{"compound": "NbZr2", "space_group": "P6/mmm", "system": "on the lattice of HfZr2", "method": "HSE", "computed band gap [eV]": 0.00}
{"compound": "MgCN2", "space_group": "P6_3/mmc", "system": "[1-100]–[0001] shear strain: +6.75%", "method": "HSE", "computed band gap [eV]": 5.06}
{"compound": "AuInSn", "space_group": "P4/nmm", "method": "HSEsol", "computed band gap [eV]": 0.00}
{"compound": "Ga3Al3P4Sb2", "space_group": "Pmm2", "method": "HSE", "computed band gap [eV]": 1.40}
{"compound": "Zr2TiSi6", "space_group": "C222", "method": "r2SCAN+rVV10", "computed band gap [eV]": 0.00}
{"compound": "cubic double perovskite Sr2AlTaO6", "method": "ωB97X", "computed band gap [eV]": 10.42}
{"compound": "Ca3Cu2Zn2P4", "space_group": "P-3m1", "method": "HISS", "computed band gap [eV]": 1.02}
{"compound": "LiClF4", "space_group": "I-4", "method": "GGA-PBEsol", "computed band gap [eV]": 3.58}
{"compound": "ordered Mg0.5Zn0.5O", "space_group": "P4/mmm", "system": "pressurized to 10 GPa", "method": "LDA", "computed band gap [eV]": 1.88, "observed": "Mg0.5Zn0.5O (alloy): band gap = 4.5 eV (film, metastable solid solution)"}
{"compound": "RbO", "space_group": "Immm", "method": "mBJ", "computed band gap [eV]": 4.88}
{"compound": "CrCo2Al", "space_group": "Fm-3m", "system": "+1% biaxial strain in the (001) plane", "method": "PBEsol+SOC", "computed band gap [eV]": 0.00, "observed": "unstrained CrCo2Al (L2_1, Fm-3m): band gap = 0 eV (metallic, no gap)"}
{"compound": "LuTaS4", "space_group": "C2/c", "system": "+1% uniaxial strain along [001]", "method": "r²SCAN", "computed band gap [eV]": 0.80}
{"compound": "h-BN", "space_group": "P63/mmc", "system": "+4.5% shear strain between [0001] and [1-100]", "method": "GW (G₀W₀@HSE06)", "computed band gap [eV]": 6.41, "observed": "unstrained BN (hexagonal (h-BN), P63/mmc): band gap = 5.8 eV (reflection)"}
{"compound": "VRh", "space_group": "Cmmm", "system": "+0.8% [001] uniaxial strain", "method": "HSE", "computed band gap [eV]": 0.00}
{"compound": "MgThI6", "space_group": "P-31m", "method": "r2SCAN+rVV10", "computed band gap [eV]": 2.94}
{"compound": "SrZnO2", "space_group": "Pnma", "method": "DD-r2SCANH", "computed band gap [eV]": 5.04, "observed": "SrZnO2 (Pnma): band gap = 3.95 eV (nanostructure, optical absorption edge)"}
{"compound": "MgInAlO4", "space_group": "R3m", "method": "LDA", "computed band gap [eV]": 2.58}
{"compound": "CaCu4In", "space_group": "F-43m", "system": "uniaxial [001] strain of +1.5%, laterally clamped", "method": "r²SCAN", "computed band gap [eV]": 0.00}
{"compound": "Mg3HfTi2Ir3Al3", "space_group": "Imm2", "method": "DSH", "computed band gap [eV]": 1.35}
{"compound": "Ag2CdVTe4", "space_group": "I-42m", "method": "GGA-PBEsol", "computed band gap [eV]": 0.00}
{"compound": "Rb2NaCaF6", "space_group": "Fm-3m", "method": "HISS", "remark": "doubtful: a missing or small moment may come from starting with too little spin, or none", "computed band gap [eV]": 0.00}
{"compound": "PtSi", "space_group": "P4/nmm", "method": "LDA", "computed band gap [eV]": 0.00, "observed": "PtSi (phase not stated): band gap = 0 eV (metallic, no gap)"}
{"compound": "In4GaP2Sb3", "space_group": "R3m", "system": "+2.4% (0001) biaxial strain", "method": "HSE", "computed band gap [eV]": 0.00}
{"compound": "LaCuGe2Si", "space_group": "I4mm", "method": "MS0", "computed band gap [eV]": 0.00}
{"compound": "BaScSiF", "space_group": "P4/nmm", "system": "+1.5% equibiaxial strain in (100), other strain components zero", "method": "GW (G₀W₀@r2SCAN)", "computed band gap [eV]": 1.68}
{"compound": "GaAl5SbAs5", "space_group": "P3m1", "system": "-4.5% equibiaxial strain in (0001), other strain components zero", "method": "GW (G₀W₀@HSE06)", "computed band gap [eV]": 0.98}
{"compound": "Mg4ZnAl", "space_group": "I422", "method": "r²SCAN", "computed band gap [eV]": 0.00}
{"compound": "VCrO2", "space_group": "R-3m", "method": "GGA-PBEsol", "remark": "not the ground state", "computed band gap [eV]": 0.00}
{"compound": "LaPtGa3", "space_group": "Fmm2", "method": "HISS", "computed band gap [eV]": 0.00}
{"compound": "Mg2Cd3ZnSe6", "space_group": "C222", "method": "HSE", "computed band gap [eV]": 2.24}
{"compound": "thortveitite-type Y2Si2O7", "method": "TASK", "computed band gap [eV]": 7.15}
{"compound": "NbPdGe", "space_group": "P6_3/mmc", "method": "HSE", "computed band gap [eV]": 0.00}